formula, symmetry, case, theory, volume per atom [Å³ per atom], lab value
CsSrBi, P4/nmm, at 3 GPa, DFT-PBEsol, 42, -
Co₄Ni₃Pd₂Pt, No. 99, -, DFT-r2SCAN, 12, -
CsPrS2, R-3m, -, MACE-MPA-0 (machine-learned potential), 32, -
CoNi₅, No. 189, biaxially strained by +1% in the (0001) plane, CHGNet 0.3.0 (machine-learned potential), 11, -
CdSeTe₂Zn₂, No. 156, [112̄0] axis strained uniaxially by -0.75%, Stillinger-Weber (force field), 28, -
GaInSTe, No. 46, at 4.5 GPa, DFT-HSE06, 24, -
C₆H₁₂, No. 14, at 2 GPa, PET-OMat-S+D3(BJ) (machine-learned potential), 7, "C6H12 (P21/c) at ambient pressure: volume = 8.02 Å³/atom (110 K, diffraction)"
CoPdRhZr, No. 47, -, PET-OMat-S (machine-learned potential), 15, -
AsAuIn₂S₂, No. 119, -, optB88-vdW, 27, -
Tl2NiCl5, I4mm, -, DFT-PBEsol, 27, -
BWO (Bi₂WO₆), No. 12, [010] axis strained uniaxially by -1.5%, DFT-r2SCAN, 14, unstrained Bi2WO6 (C2/m): volume = 14.40 Å³/atom (diffraction)
tin (Sn), No. 63, -, GFN1-xTB (tight binding), 37, "Sn (I41/amd): volume = 27.06 Å³/atom (298 K, diffraction)"